Formula & Symmetry & System & expt. & Functional & Remark & Result \\
\hline
M-yttrium orthotantalate(1 1 0) surface & - & 9.5-Å-thick slab & bulk YTaO4 (C2/c): optical gap 5.0 eV (single crystal, absorption edge from Tauc plots of polarized transmittance) & HSE06 & - & calculated smallest direct gap 5.194 eV \\
ordered Mg$_{0.25}$Hg$_{0.75}$Te & I$\bar{4}$2m, #121 & Ga$_\text{Hg}$ defect (site 1 of 2), 1 out of 12 & - & HSE06 & - & calculated largest E$_g$ near the Fermi energy 0.649 eV; calculated E$_{LUMO}$ − E$_{HOMO}$ 0.000 eV \\
In$_6$GaBi$_2$(0 0 1) surface & C2/m, #12 & 7.9-Å-thick slab & - & PBEsol & - & surface energy 0.37 J m-2 \\
Zr$_3$RuO & Cmcm, #63 & - & - & r2SCAN & - & bulk modulus B$_0$ 167 GPa \\
Rh$_2$Co & - & (0001)-oriented slab, approximately 13 Å thick, {111} in cubic notation, with iridium replacing the outermost rhodium & - & r2SCAN & - & density of states N(E) averaged over approximately E$_F$ ± 0.2 eV 0.996 states/eV per atom; spin polarization near E$_F$ -15.18 %; largest single-site spin moment (m$_{max}$) 2.059 μ_B \\
Pb$_3$SnS$_4$(0 1 0) surface & P2$_1$/m, #11 & 8.3-Å-thick slab & - & HSE06 & - & ⟨d$_{NN}$⟩ 2.681 angstrom; film thickness measured between the outermost atomic centers 6.479 angstrom; minimum nearest-neighbour distance 2.611 angstrom \\
n = 2 Ruddlesden–Popper Sr$_3$Ti$_2$O$_7$ & - & Ba$_\text{Sr}$ defect (12-fold site), 1 out of 6 & - & r2SCAN & - & a-axis length 3.930 angstrom; c-axis length 20.47 angstrom; ⟨d⟩ from the doped site to its 12 NNs 2.805 angstrom; relative variation of the volume per atom 1.522 % \\
Mg$_2$RuH$_4$ & Cmcm, #63 & - & - & HISS & - & calculated largest E$_g$ near the Fermi energy 1.921 eV; calculated E$_{LUMO}$ − E$_{HOMO}$ 1.921 eV \\
HfTe$_4$ & P4/mcc, #124 & - & - & HISS & - & calculated energy gap 0.00 eV \\
NbW$_3$Mo$_2$ & P4/mmm, #123 & - & - & PBEsol & without LO-TO splitting & ω$_{max}$(Γ) 263 cm⁻¹ \\
ordered Hf$_{0.25}$Zr$_{0.5}$Ti$_{0.25}$N & P3m1, #156 & neutral Hf$_\text{Ti}$ defect, 32 atoms per supercell, pure elements as reference & - & WC & doubtful: it includes the strain energy of another functional's geometry & formation energy -0.50 eV \\
Mg3Zr & P4/mmm & neutral H interstitial, 32-atom cell, Zr-rich & - & r²SCAN-L & doubtful: it includes the strain energy of another functional's geometry & formation energy -0.71 eV \\
rock-salt lithium iodide(1 1 0) surface & - & 6.3-Å-thick slab & LiI (Fm-3m): ionisation energy 7.3 eV (photoemission threshold) & HSE06 & - & ionization potential 6.17 eV \\
Sr$_2$NiGe(11$\bar{2}$0) surface & R3m, #160 & 10.5-Å-thick slab & - & HSE06 & doubtful: it includes the strain energy of another functional's geometry & surface energy 0.67 J m-2 \\
MoSi2-type Au2Al & I4/mmm & (101) surface, 9.3 Å film & - & HISS & doubtful: it includes the strain energy of another functional's geometry & surface energy 1.33 J m-2 \\
VGe$_2$ (vanadium digermanide) & P6$_2$22, #180 & - & - & r2SCAN & - & density of states N(E) averaged over approximately E$_F$ ± 0.2 eV 0.594 states/eV per atom \\